{"formula": "hexagonal diamond Sn", "xc": "PET-OMat-S (machine-learned potential)", "average volume per atom [Å^3/atom]": 37, "experimental value": "Sn (I41/amd): volume 27.06 Å³/atom (298 K, diffraction)"}
{"formula": "Ta2WC3", "sg": "Cmcm", "xc": "PET-OMat-S (machine-learned potential)", "average volume per atom [Å^3/atom]": 11}
{"formula": "NaBiS2", "sg": "Fdd2", "xc": "PET-MAD-S 1.6 (machine-learned potential)", "average volume per atom [Å^3/atom]": 24}
{"formula": "ordered Ge0.5Si0.5O2", "sg": "Cmmm", "case": "+1% biaxial strain parallel to (001)", "xc": "PBEsol", "average volume per atom [Å^3/atom]": 9}
{"formula": "CaCdZn10", "sg": "P6/mmm", "case": "+2.4% uniaxial strain along [11-20]", "xc": "PBE", "average volume per atom [Å^3/atom]": 18}
{"formula": "SrAl2TiO6", "sg": "R32", "case": "at p = 5 GPa", "xc": "rigid-ion Morse (force field)", "average volume per atom [Å^3/atom]": 10}
{"formula": "Y6AuCd", "sg": "Pm-3", "case": "at p = 6 GPa", "xc": "MACE-MPA-0 (machine-learned potential)", "average volume per atom [Å^3/atom]": 25}
{"formula": "ordered Sn0.5Ge0.5O2", "sg": "Pmn2_1", "case": "-2% biaxial strain parallel to (010)", "xc": "rigid-ion Morse (force field)", "average volume per atom [Å^3/atom]": 10}